DFT results

Compound  Space group  System  Functional  Remark  Result  observed
MgCu$_{2}$SiS$_{4}$  Pc  -  r2SCAN meta-GGA  without LO-TO splitting  top zone-centre optical mode 517 cm-1  -
AlGaBP$_{3}$  P3m1  -  DFT (PBEsol)  -  directionally averaged hole effective mass (harmonic mean) 0.273 m_e; polycrystalline shear modulus in the Voigt-Reuss-Hill approximation 60.24 GPa; Hill-averaged Young's modulus 150.2 GPa; elastic modulus C$_{11}$ 174.1 GPa; elastic modulus C$_{12}$ 52.01 GPa  -
K2CaTe2  Ibam  -  DFT (PBEsol)  -  directionally averaged hole effective mass (harmonic mean) 1.415 m_e; polycrystalline shear modulus in the Voigt-Reuss-Hill approximation 5.30 GPa; Hill-averaged Young's modulus 14.21 GPa; polycrystalline Poisson's ratio ν (Hill average) 0.341; longitudinal sound velocity v$_{l}$ (polycrystalline) 2.721 km s⁻¹  -
TiNaKRbOF$_{5}$  Imm2  -  DFT (PBEsol)  -  formation enthalpy -3.06 eV per atom  -
Hg2SeTe  P3m1  +0.75% uniaxial strain along [1-100]  DFT (PBEsol)  without LO-TO splitting  top zone-centre optical mode 166 cm-1  -
Al$_{7}$As$_{2}$Sb$_{5}$  R3m  -  PET-OMAD-S (machine-learned potential)  -  mean atomic volume 27.3 Å^3/atom  -
TaRu2In  P4/mmm  -  r2SCAN meta-GGA  -  cell length a 3.184 angstrom; c-axis length 6.347 angstrom; density ρ 12.85 g/cc; ⟨d$_{NN}$⟩ 2.725 angstrom; average distance from Ta to its 8 nearest neighbors 2.694 angstrom  -
L12 Co$_{3}$V  -  -  r2SCAN meta-GGA  -  mean atomic volume 10.5 Å^3/atom  Co3V (P6/mmm): volume 11.21 Å³/atom (diffraction)
LaAlSn  P-6m2  -  DFT-LDA  -  near-Fermi-level density of states (DOS, window half-width ≈ 0.2 eV) 0.181 states/eV per atom  -
Ga$_{3}$BN$_{4}$  P$\bar{4}$3m  -  PBEsol+D4  -  highest Γ-point phonon frequency of the simulation cell 742.7 cm-1; GaN–BN mixing energy (F$\bar{4}$3m endmembers as reference) 188.8 meV atom⁻¹  -
PtWTi$_{2}$  Fm$\bar{3}$m  -  HSE06 hybrid DFT  -  computed band gap 0.00 eV  -
Ta$_{2}$ZrC  Cmmm  -  vdW-DF-cx  doubtful: it includes the strain energy of another functional's geometry  formation enthalpy -0.47 eV per atom  -
Al$_{2}$HfSi  I$\bar{4}$m2  -  OFR2  -  mean atomic volume 15.9 Å^3/atom  -
Zn$_{5}$MgS$_{6}$  Pmm2  -  PET-OMAD-S+D3(BJ) (machine-learned potential)  -  incompressibility 77 GPa  -
RbBrF$_{2}$  P6$_{3}$/mmc  +2% isotropic strain within the (0001) plane  MGGAC  -  computed band gap 4.20 eV  -
Nb$_{3}$TiC$_{3}$  R3m  -  DFT (PBEsol)  -  minimum optical phonon frequency ω$_{min}$ at the Γ point (imaginary modes negative) 76.69 cm-1  -
Sn$_{3}$ZnPb$_{2}$S$_{6}$  C2/m  at the lattice parameters of Pb$_{2}$CdSn$_{3}$S$_{6}$  rVV10  -  computed lowest direct bandgap 0.560 eV  -
Ti$_{3}$TeO$_{5}$  P31m  -  SCAN+rVV10  -  formation enthalpy -2.83 eV per atom  -
RhSrSi  P4/nmm  -  r2SCAN meta-GGA  -  mean atomic volume 24.8 Å^3/atom  -
SrO  P6$_{3}$/mmc  relaxed from P63/mmc  DFT (PBEsol)  -  incompressibility 76 GPa  SrO (rocksalt, Fm-3m): bulk modulus 88 GPa (adiabatic)
CaIn2O4  Fd-3m  -3.6% biaxial strain in the (001) plane  HSE06 hybrid DFT  -  computed lowest direct bandgap 3.564 eV; strain-induced change in total energy 15.24 meV atom⁻¹; mean biaxial stress (tension positive) -4.924 GPa  unstrained CaIn2O4 (Pnma): band gap 3.2 eV (powder, approximate, RuO2-loaded photocatalyst)
ordered K$_{2.5}$Rb$_{0.5}$TeF  I4/mmm  -  r2SCAN meta-GGA  -  direction-averaged optical dielectric constant 3.368; n$_{avg}$ (long-wavelength limit, mean over directions) 1.835; optical anisotropy Δn (n$_{e}$ − n$_{o}$) -0.001  -
wurtzite MgTe  P6$_{3}$mc  (0001)-plane biaxial strain: +3%, cell clamped out of plane  PET-MAD-S 1.6 (machine-learned potential)  -  strain-induced change in total energy 14.83 meV atom⁻¹; mean biaxial stress (tension positive) 2.220 GPa  -
Mo$_{2}$TaHf  P4/mmm  -  DFT (PBEsol)  -  resistivity ρ at 300 K 13.1 uOhm cm  -